Calculated properties

Within r2SCAN meta-GGA, SrCaRu2Ge2 (P4mm) (remark: doubtful) is found to have a phonon-limited resistivity at 300 K of 62.8 μΩ cm.
triclinic AuSeO3 (P-1, #2) was studied in r²SCAN+D3(BJ), where its lowest optical phonon at the zone centre (negative if imaginary) equals 44.34 cm⁻¹.
Within r2SCAN meta-GGA, rhombohedral ordered Sn2.5Si0.5Pb2 (R3m, #160) is found to have a density of states within about 0.2 eV of the Fermi level of 0.179 states/eV per atom.
Cu3VO3Te (R3m) was studied in LDA+U, where its elastic Debye temperature equals 241.4 K.
rhombohedral La3Au3BiSbPH3 (R3, #146) was studied in r²SCAN+D3(BJ)-ATM+SOC, where its formation energy equals -0.85 eV per atom.
tetragonal Zr7Mo (P4/mmm, #123) (constrained to the Ta7Mo lattice) was studied in GGA-PBEsol, where its density of states within about 0.2 eV of the Fermi level equals 1.260 states/eV per atom.
Within r2SCAN meta-GGA, tetragonal V2FePd5 (I4/mmm, #139) (constrained to the Co2FePd5 lattice) (remark: doubtful: the run may have ended in a false, metastable or unconverged electronic or spin state; without LO-TO splitting) is found to have a highest zone-center phonon of 257 cm⁻¹.
trigonal PdAgNiSn2 (P3m1, #156) was studied in rMS-RPBEl, where its calculated band gap equals 0.00 eV.
Within r2SCAN meta-GGA, Ca3LaY3O9 (R3) is found to have an electron effective mass of 0.54 electron masses.
Within PET-OMAD-S (machine-learned potential), cubic CsRbTe (F-43m, #216) is found to have a formation energy of -1.00 eV per atom.
alpha-Sr2VO4 (I4/mmm, #139) was studied in MACE-MPA-0 (machine-learned potential) (remark: without LO-TO splitting), where its highest zone-center phonon equals 455 cm⁻¹. Experimentally, it has a highest zone-centre phonon of 605 cm⁻¹ (polycrystal, 280 K, Lorentz fit to infrared reflectivity).
monoclinic CsK2TlCl4 (P2/m, #10) (+1.6% (001) biaxial strain) was studied in HISS, where its volume equals 35.1 Å³ per atom.
monoclinic YIn2GaN4 (Pm, #6) was studied in HSE06 hybrid DFT, where its calculated smallest direct gap equals 1.761 eV.
In3Ga2PAs4 (Imm2) was studied in r2SCAN meta-GGA, where its electron effective mass equals 0.03 electron masses.
rhombohedral Sc2GeC (R3m, #160) was studied in r²SCAN+SOC, where its volume equals 16.6 Å³ per atom.
trigonal CsK2Br3 (P-3m1, #164) was studied in r2SCAN meta-GGA, where its static dielectric constant equals 5.0.
rhombohedral Sn7STe6 (R-3m, #166) was studied in SevenNet-0 (machine-learned potential) (remark: without LO-TO splitting), where its highest zone-center phonon equals 179 cm⁻¹.
Within GGA-PBEsol, cubic MnSTe (F-43m, #216) is found to have a bulk modulus of 72 GPa.
cubic ordered Sn0.5Ge2.5N4 (F-43m, #216) (+0.8% (001) biaxial strain) was studied in BEEF-vdW, where its energy relative to the unstrained cell equals 1.154 meV/atom and its mean in-plane stress, positive in tension equals 2.281 GPa.
rhombohedral ZnInF6 (R-3, #148) (shear strain of +5.4% between the [0001] and [1-100] directions) was studied in GGA-PBEsol, where its lowest optical phonon at the zone centre (negative if imaginary) equals 88.05 cm⁻¹.
Within rev-vdW-DF2, monoclinic Se (selenium) (C2/c, #15) is found to have a lattice constant a of 5.646 Å, a lattice constant b of 8.181 Å, a lattice constant c of 5.261 Å, a density of 4.556 g/cm³, a mean distance to the nearest neighbour of 2.291 Å and a β of the conventional cell of 108.6 °. Measurements on Se (hexagonal, P3121) find a density of 4.8 g/cm³ (300 K).
tetragonal Ti3HfCN3 (I4mm, #107) was studied in AM05, where its calculated band gap equals 0.00 eV.
alpha-tin (ε_biax = +4.5% in the (001) plane, all other strains zero) was studied in r2SCAN meta-GGA, where its density of states within about 0.2 eV of the Fermi level equals 0.076 states/eV per atom, its energy relative to the unstrained cell equals 38.64 meV/atom and its mean in-plane stress, positive in tension equals 3.477 GPa.
Within GGA-PBEsol, tetragonal Sr4PbSe5 (I4/m, #87) is found to have a formation energy of -1.77 eV per atom.
trigonal Sn3SeS5 (P3m1, #156) (+1.5% (0001) biaxial strain) was studied in LDA (VWN), where its calculated smallest direct gap equals 1.023 eV.
Within r2SCAN meta-GGA, trigonal Pt3Au2 (P-3m1, #164) (+1% (11-20) biaxial strain) is found to have a lowest optical phonon at the zone centre (negative if imaginary) of 13.86 cm⁻¹.
cubic Ir3RhIn4 (Im-3m, #229) was studied in r²SCAN+SOC, where its formation energy equals -0.20 eV per atom.
monoclinic ordered Pb2SnS1.5Se1.5 (C2/m, #12) was studied in MACE-MPA-0 (machine-learned potential), where its shear modulus (Hill average) equals 21.62 GPa, its Young's modulus (Hill average) equals 56.30 GPa, its Poisson's ratio (Hill average) equals 0.302, its longitudinal speed of sound in a polycrystal equals 3.319 km/s, its transverse speed of sound in a polycrystal equals 1.767 km/s and its elastic Debye temperature equals 193.6 K.
BeZnPb2SbPAs2 (P1) was studied in optB86b-vdW (remark: doubtful: it includes the strain energy of another functional's geometry), where its formation energy equals 0.05 eV per atom.
Within GGA-PBEsol, KLiMgSe2 (I-4m2) is found to have a formation energy of -1.26 eV per atom.
Within r2SCAN meta-GGA, rhombohedral ZnSiAs2 (zinc silicon arsenide) (R3m, #160) (P = 6 GPa) is found to have a volume of 20.3 Å³ per atom.
cubic CdSe (cadmium selenide) (Fm-3m, #225) (+2.4% (110) biaxial strain) was studied in PET-MAD-S 1.6 (machine-learned potential), where its volume equals 23.6 Å³ per atom. Experimentally, unstrained CdSe (P63mc) has a volume of 28.05 Å³/atom (diffraction).